{"compound": "ScWB4", "space_group": "Immm", "system": "(103) surface", "method": "r2SCAN", "workfunction [eV]": 3.88}
{"compound": "Pt₃In₂", "space_group": "P6₃/mmc", "system": "(10-11) surface", "method": "r2SCAN", "workfunction [eV]": 4.63}
{"compound": "CePd₂Si₂", "space_group": "I4/mmm", "system": "(112) surface", "method": "r2SCAN", "workfunction [eV]": 3.95}
{"compound": "NdNiGa", "space_group": "Pnma", "system": "(101) surface, no spin", "method": "r2SCAN", "workfunction [eV]": 2.64}
{"compound": "Hf₄BN₂", "space_group": "R-3m", "system": "(10-17) surface", "method": "r2SCAN", "workfunction [eV]": 3.97}
{"compound": "Fe₈Al", "space_group": "I4/mmm", "system": "(301) surface", "method": "r2SCAN", "workfunction [eV]": 4.78}
{"compound": "C49 titanium disilicide", "space_group": "Cmcm", "system": "(151) surface", "experimental value": "TiSi2 (Fddd): work function = 4.53 eV (photoemission in ultrahigh vacuum)", "method": "r2SCAN", "workfunction [eV]": 4.38}
{"compound": "CaNi2Al5", "space_group": "Immm", "system": "(103) surface, no spin", "method": "r2SCAN", "workfunction [eV]": 4.12}
{"compound": "η6-Cu₅Sn₄", "space_group": "C2", "system": "(100) surface", "method": "r2SCAN", "workfunction [eV]": 4.53}
{"compound": "Ag₇PbCr₈Hf₈S₃₂", "space_group": "Fmm2", "system": "(110) surface", "method": "r2SCAN", "workfunction [eV]": 4.68}
{"compound": "KPd2", "space_group": "Fd-3m", "system": "(111) surface", "method": "r2SCAN", "workfunction [eV]": 2.40}
{"compound": "Sc₈C₅", "space_group": "C2/m", "system": "(31-2) surface", "method": "r2SCAN+rVV10", "workfunction [eV]": 3.14}
{"compound": "NiPdGe", "space_group": "Pnma", "system": "(210) surface, spin-restricted", "method": "r2SCAN", "workfunction [eV]": 4.90}
{"compound": "Pr₂Rh₃Ge", "space_group": "R-3m", "system": "(20-25) surface", "method": "r2SCAN", "workfunction [eV]": 3.35}
{"compound": "Fe₂Co₅", "space_group": "C2/m", "system": "(20-3) surface", "method": "r2SCAN", "workfunction [eV]": 4.85}
{"compound": "TmPdGa2", "space_group": "Cmcm", "system": "(112) surface", "method": "r2SCAN", "workfunction [eV]": 4.09}
{"compound": "CuSn₂As₃", "space_group": "Cc", "system": "(010) surface", "method": "r2SCAN+rVV10", "workfunction [eV]": 4.71}
{"compound": "La₄BiTe₃", "space_group": "I4/mmm", "system": "(100) surface", "method": "r2SCAN+rVV10", "workfunction [eV]": 2.92}
{"compound": "Ti₂IrB₂", "space_group": "Pnnm", "system": "(110) surface", "method": "r2SCAN", "workfunction [eV]": 4.23}
{"compound": "Mn₂Al₂As", "space_group": "C2/m", "system": "(112) surface", "method": "r2SCAN", "workfunction [eV]": 4.27}
{"compound": "Mn4Rh3Ga2", "space_group": "P-1", "system": "(001) surface", "method": "r2SCAN", "workfunction [eV]": 4.17}
{"compound": "CaTi₂Bi₂O", "space_group": "P4/mmm", "system": "(001) surface", "method": "r2SCAN", "workfunction [eV]": 2.96}
{"compound": "V₃W₄Mo₄", "space_group": "C2/m", "system": "(710) surface", "method": "r2SCAN", "workfunction [eV]": 4.39}
{"compound": "Mo₇Cr", "space_group": "R-3m", "system": "(01-12) surface", "method": "r2SCAN", "workfunction [eV]": 4.58}